First-principles data

YCo2P2 (P-3m1), neutral Co vacancy, 30-atom cell, from the pure elements; HSE06 (remark: doubtful: it includes the strain energy of another functional's geometry); formation energy 1.15 eV
In4Ir2Y3 (P-6, #174), neutral yttrium monovacancy (VY), 27-atom host supercell; HSE06; average DOS within approximately ±0.4 eV of the Fermi level 0.508 states/eV per atom
MnCaBaTe3 (Cmcm, #63), antimony dopant on a tellurium site (SbTe) (6-fold site), 1 out of 18; PBEsol+DMFT (remark: not the ground state); largest long-lived d-shell local moment in the paramagnetic state 4.777 μ_B; largest unscreened (instantaneous) d-shell local moment 4.801 μ_B
Zr3Ge2SiN8 (Imm2), Bi substituting for Zr (6-fold site), 1 in 6; SevenNet-l3i5 (machine-learned potential) (remark: doubtful: it relaxed to a cell whose proportions differ from the given one's by over 8%); substitution energy 5.38 eV
Co4IrTa (F-43m, #216), rhodium dopant on a cobalt site (RhCo), 1 out of 16; PBEsol; substitution energy 0.45 eV
Al3ZnRu2 (P4/mmm, #123), lithium dopant on a zinc site (LiZn), 1 out of 4; HSE06; substitution energy -0.12 eV
InAgP2Se6 (P-31c, #163), 2D sheet, 2 layers thick; HSE06+D3; cleavage energy E_cl 0.22 J/m^2
Ga2Zn2LaCa2 (R-3m, #166), (11-20) facet, 8.8 Å thick film; r²SCAN; average DOS within approximately ±0.2 eV of the Fermi level 0.587 states/eV per atom
Pt2B (P63/mmc), Pb substituting for Pt, 1 in 16; HSE06; substitution energy 0.93 eV
CuYAs2 (I4/mmm, #139), (100) facet, 7.7 Å thick film; SevenNet-l3i5 (machine-learned potential); surface energy γ 0.82 J/m^2
Zn5Mg3Se4Te4 (Pm, #6), neutral tellurium monovacancy (VTe) (site 2 of 4), 32-atom host supercell; HSE06; calculated maximum gap around the Fermi energy 1.927 eV; calculated E_gap (HOMO-LUMO) 1.927 eV
WCo4Al (P-3m1), (10-10) surface, 12.0 Å film; PBEsol; electron work function 4.50 eV
Hg3BeTe4 (P-43m, #215), aluminum dopant on a mercury site (AlHg), 1 out of 12; HSE06 (remark: doubtful: it includes the strain energy of another functional's geometry); substitution energy 0.34 eV
Ti2Gd2O7 (Fd-3m, #227); mBEEF; largest atomic spin magnetic moment 6.817 μ_B [expt.: ordered moment = 6.7 μB (for Gd, give or take 0.1, the largest, on the ordered three quarters of sites, at 0.03 K, by neutron diffraction, on a powder)]
AlTaTi (P63/mmc, #194), (10-10) facet, 3.9 Å thick film; r²SCAN+rVV10; electron work function 3.95 eV
RuI3 (P63/mcm, #193), cobalt dopant on a ruthenium site (CoRu), 1 out of 6; r²SCAN+rVV10 (remark: doubtful); DOS spin polarization near E_F -16.91 %; net spin magnetic moment per cell 0.989 μ_B; largest atomic spin magnetic moment 0.728 μ_B
fluorite-type Ga2Au, (111) facet, 3.5 Å thick film; PBEsol; surface energy γ 0.70 J/m^2
AgPt3Sc4 (R-3m, #166), neutral platinum monovacancy (VPt) (14-fold site), 32-atom supercell, elemental reference states; optPBE-vdW (remark: doubtful: it includes the strain energy of another functional's geometry); formation energy 2.81 eV
Bi5SbS2Te7 (Cm, #8); HISS; conduction-band effective mass 0.24 m0
Pb2NaCsBr6 (R3, #146), neutral bromine monovacancy (VBr) (site 2 of 2), 30-atom host supercell; r²SCAN; net spin magnetic moment per cell 1 μ_B; largest atomic spin magnetic moment 0.348 μ_B
PdCaAs2 (Cmcm, #63), (001) facet, 9.3 Å thick film; HSE06; calculated bandgap 0.00 eV
Al5NiPdSr (Imm2, #44), (100) facet, 10.1 Å thick film; PET-OMat-S (machine-learned potential); surface energy γ 1.11 J/m^2
Fe5B2Si (I4/mcm, #140), magnesium dopant on a silicon site (MgSi), 1 out of 4; r²SCAN; average DOS within approximately ±0.4 eV of the Fermi level 0.503 states/eV per atom; DOS spin polarization near E_F -36.31 %; net spin magnetic moment per cell 45.31 μ_B; largest atomic spin magnetic moment 2.616 μ_B
MoW5N6 (P3m1, #156), neutral tungsten monovacancy (VW) (site 5 of 5), 48-atom host supercell; r²SCAN; average DOS within approximately ±0.4 eV of the Fermi level 0.582 states/eV per atom